When BiSbTe3 [R3m, no. 160] is calculated with MACE-MPA-0+D3(BJ) (machine-learned potential), the cell volume per atom is 32.7 A^3/atom.
When SnSiO4 [Cmmm, no. 65] is calculated with r²SCAN+rVV10, the cell volume per atom is 9.8 A^3/atom.
We ran GGA-PBE on InAlMgO4 [Cm, no. 8] and found that its cell volume per atom is 11.5 A^3/atom.
When ZnCd3Se2STe [Pm] is calculated with GGA-PBE, the cell volume per atom is 28.6 A^3/atom.
We ran LDA on In3AlAsP2Sb [Ima2, no. 46] and found that its cell volume per atom is 26.5 A^3/atom.
We ran GGA-PBEsol on L10 IrV and found that its cell volume per atom is 13.5 A^3/atom. Experiment gives it a volume of 13.79 Å³/atom (diffraction).
When zinc-blende AlN is calculated with r²SCAN, the cell volume per atom is 10.4 A^3/atom. In the lab, AlN (P63mc) shows a volume of 10.43 Å³/atom (diffraction).
When LiBiTi2O6 [R3, no. 146] is calculated with LDA, the cell volume per atom is 11.0 A^3/atom.
When Pd2GeSi [P21, no. 4] is calculated with PET-MAD-S 1.6 (machine-learned potential), the cell volume per atom is 15.3 A^3/atom.
When GaAlAsSb [P3m1, no. 156] is calculated with MACE-MPA-0 (machine-learned potential), the cell volume per atom is 26.4 A^3/atom.
We ran GGA-PBE on hexagonal LaCl3 and found that its cell volume per atom is 27.3 A^3/atom.
When NiCu2 [Immm, no. 71] is calculated with SevenNet-0 (machine-learned potential), the cell volume per atom is 11.4 A^3/atom.